Calculated properties

| formula | space group | system | theory | result | measured |
|---|---|---|---|---|---|
| CuS | P-3m1 | - | r2SCAN+rVV10 | formation energy -0.3 eV per atom | CuS (covellite, P63/mmc): formation enthalpy -53.1 kJ/mol (298.15 K) |
| PbMgCd4O2(OH)6F4 | Pm | - | r2SCAN+rVV10 | formation energy -1.7 eV per atom | - |
| Sr4TaP | P-3m1 | - | r2SCAN | energy above competing phases 73 meV/atom; states at Fermi level 0.58 per eV per atom | - |
| MnBe4Al | F-43m | pH: 7 | a Pourbaix diagram (r2SCAN, with tabulated energies of ions and oxides) | driving force to decompose in water at pH 7 and 1.23 V 6.01 eV per atom; share of its atoms other than O and H that dissolve or leave as gas at pH 7 and 1.23 V 0.00 %; volume of the solids with oxygen that it turns into at pH 7 and 1.23 V, over its own 1.8 | - |
| GeS2 | I-42d | - | r2SCAN+rVV10 | formation energy -0.4 eV per atom | GeS2 (phase not stated): formation enthalpy -125.4 kJ/mol (298 K) |
| Pd2HfO6 | C2/m | - | r2SCAN | density 7.60 g/cm³; energy above competing phases 56 meV/atom; cohesive energy 5.02 eV/atom | - |
| Co3PdSb4 | P63/mmc | - | r2SCAN | volume 18 Å³ per atom | - |
| BaVO3 | I4/mmm | - | r2SCANh | volume 12 Å³ per atom | - |